Calculated properties

Q: What does LDA give for Cu substituting for Zn (site 2 of 2) in MgZnO2 in R3m (1 in 8)?
A: The lattice constant a is 3.191 Å, the lattice constant c is 31.16 Å, the mean distance from the doped site to its 4 nearest neighbours is 1.958 Å and the change in volume per atom is -0.212 %.

Task: estimate the r2SCAN result for a Cd dopant on an Ag site in Pt₃Ag₂ in C2/m, No. 12 (with 25% cadmium).
Answer: lattice constant a 8.781 Å, lattice constant b 4.040 Å, lattice constant c 6.249 Å, mean distance from the doped site to its 12 nearest neighbours 2.853 Å and change in volume per atom 1.134 %

In the lab, Ge3N4 (P63/m) shows a = 8.038, c = 3.074 Å (powder). In the lab, Ge3N4 (hexagonal) shows a density of 5.25 g/cm³ (powder, 298 K).
Q: What does PBE give for beta-Ge3N4 in P63/m?
A: The lattice constant a is 8.129 Å, the lattice constant c is 3.114 Å, the density is 5.104 g/cm³, the mean distance to the nearest neighbour is 1.854 Å and the mean distance from Ge to its 4 nearest neighbours is 1.857 Å.

Task: estimate the PBE result for Pb₂WMoO₈ in C2, No. 5.
Answer: lattice constant a 7.817 Å, lattice constant b 12.27 Å and lattice constant c 5.527 Å

Task: estimate the PBE result for an In dopant on a Sn site in Na₆Sn₂S₇ in C2/c, No. 15 (1 out of 4).
Answer: lattice constant a 9.412 Å, lattice constant b 10.84 Å, lattice constant c 15.36 Å, mean distance from the doped site to its 4 nearest neighbours 2.479 Å and change in volume per atom -0.658 %

Q: What does PBE give for Co substituting for Ni in TaNiAl2 in I-4m2 (1 in 9)?
A: The lattice constant a is 3.814 Å, the lattice constant c is 8.133 Å, the mean distance from the doped site to its 12 nearest neighbours is 2.750 Å and the change in volume per atom is -0.194 %.

Q: What does rev-vdW-DF2 give for SnGeBi4Te8 in C2/m?
A: The lattice constant a is 27.85 Å, the lattice constant b is 4.403 Å, the lattice constant c is 7.644 Å, the density is 7.290 g/cm³, the mean distance to the nearest neighbour is 3.070 Å and the β of the conventional cell is 95.39 °.

Q: What does LDA give for Pb₃ZrTi₂O₉ in Cm, No. 8?
A: The lattice constant a is 9.914 Å, the lattice constant b is 5.568 Å and the lattice constant c is 6.895 Å.

Q: What does PBE give for a Fe dopant on a Mn site in V₂Mn in P3̄m1, No. 164 (1 out of 9)?
A: The lattice constant a is 4.057 Å, the lattice constant c is 2.587 Å, the mean distance from the doped site to its 14 nearest neighbours is 2.689 Å and the change in volume per atom is -0.157 %.

Q: What does PBE give for S substituting for O (site 2 of 3) in ZrTi3O8 in C222 (1 in 24)?
A: The lattice constant a is 5.508 Å, the lattice constant b is 10.05 Å, the lattice constant c is 5.526 Å, the mean distance from the doped site to its 3 nearest neighbours is 2.391 Å and the change in volume per atom is 2.882 %.

Measurements on RbTaO3 (C2/m) find a = 9.589, b = 8.505, c = 8.135 Å (X-ray diffraction, on the paper's own axes).
Task: estimate the PBEsol result for monoclinic RbTaO₃ in C2/m, No. 12.
Answer: lattice constant a 9.609 Å, lattice constant b 8.515 Å, lattice constant c 8.121 Å, density 6.311 g/cm³, mean distance to the nearest neighbour 2.086 Å and β of the conventional cell 95.09 °

Task: estimate the PBE result for a Si dopant on a Ga site (site 2 of 3) in In₃Ga₃Al₂As₈ in P3m1, No. 156 (1 out of 9).
Answer: lattice constant a 4.180 Å, lattice constant c 27.37 Å, mean distance from the doped site to its 4 nearest neighbours 2.475 Å and change in volume per atom 0.029 %

Q: What does PBE give for Mg₂Cd₂S₃Se in Cmmm, No. 65 (-1% (010) epitaxial strain, {001} in tetragonal indexing)?
A: The lattice constant a is 7.623 Å, the lattice constant b is 10.99 Å and the lattice constant c is 3.810 Å.

When MnO2 (Pnma) is measured, a = 9.264, b = 2.859, c = 4.513 Å (diffraction, on the paper's own axes) and the density is 4.83 g/cm³ (ramsdellite, measured specific gravity).
Q: What does PBEsol give for ramsdellite MnO₂ in Pnma, No. 62 (remark: not the ground state)?
A: The lattice constant a is 8.973 Å, the lattice constant b is 2.852 Å, the lattice constant c is 4.660 Å, the density is 4.842 g/cm³, the mean distance to the nearest neighbour is 1.888 Å and the shortest distance between two atoms is 1.883 Å.

Q: What does PBE give for CoNiAl₂ in P4/mmm, No. 123?
A: The lattice constant a is 2.895 Å, the lattice constant c is 5.703 Å, the density is 5.961 g/cm³, the mean distance to the nearest neighbour is 2.488 Å and the shortest distance between two atoms is 2.480 Å.

Q: What does r2SCAN give for ScAu3 in P63/mmc?
A: The lattice constant a is 5.939 Å and the lattice constant c is 4.751 Å.

Q: What does PBE give for ZrWCB in R3m, No. 160?
A: The lattice constant a is 3.226 Å and the lattice constant c is 16.06 Å.

Task: estimate the PBE+D3(BJ) result for WMoS₂Se₂ in P3m1, No. 156.
Answer: lattice constant a 3.212 Å and lattice constant c 24.89 Å

Task: estimate the LDA result for a Bi dopant on a Si site (next to 4 Pd, 2 Pt and 2 Si) in PtPdSi₂ in Pmc2₁, No. 26 (1 out of 16).
Answer: lattice constant a 3.559 Å, lattice constant b 5.997 Å, lattice constant c 5.588 Å, mean distance from the doped site to its 8 nearest neighbours 2.766 Å and change in volume per atom 3.171 %

Q: What does PBE give for a Zn dopant on a Ga site (site 2 of 3) in Ga₃Al₄As₇ in Cm, No. 8 (1 out of 9)?
A: The lattice constant a is 7.040 Å, the lattice constant b is 4.064 Å, the lattice constant c is 23.30 Å, the mean distance from the doped site to its 4 nearest neighbours is 2.467 Å and the change in volume per atom is -0.185 %.

Q: What does r2SCAN give for a S dopant on a Te site (site 2 of 6) in CdZn₅Te₆ in P1, No. 1 (1 out of 12)?
A: The lattice constant a is 4.327 Å, the lattice constant b is 7.520 Å, the lattice constant c is 11.46 Å, the mean distance from the doped site to its 4 nearest neighbours is 2.425 Å and the change in volume per atom is -2.854 %.

Q: What does PBEsol give for an Al dopant on a Ge site (site 1 of 2) in ordered Ge₀.₇₅Si₀.₂₅O₂ in C2/m, No. 12 (1 out of 9)?
A: The lattice constant a is 8.741 Å, the lattice constant b is 5.681 Å, the lattice constant c is 4.384 Å, the mean distance from the doped site to its 6 nearest neighbours is 1.897 Å and the change in volume per atom is -0.171 %.

Measurements on K2S3 (Cmc21) find a = 7.309, b = 9.914, c = 7.473 Å (diffraction, on the paper's own axes) and a density of 2.146 g/cm³ (X-ray density).
Q: What does PBE give for K₂S₃ in Cmc2₁, No. 36?
A: The lattice constant a is 7.328 Å, the lattice constant b is 10.21 Å, the lattice constant c is 7.543 Å, the density is 2.053 g/cm³, the mean distance to the nearest neighbour is 2.539 Å and the shortest distance between two atoms is 2.110 Å.

Q: What does LDA give for PtAgMg in Imma, No. 74?
A: The lattice constant a is 5.467 Å, the lattice constant b is 5.151 Å, the lattice constant c is 7.372 Å, the density is 10.47 g/cm³, the mean distance to the nearest neighbour is 2.744 Å and the mean distance from Mg to its 16 nearest neighbours is 3.129 Å.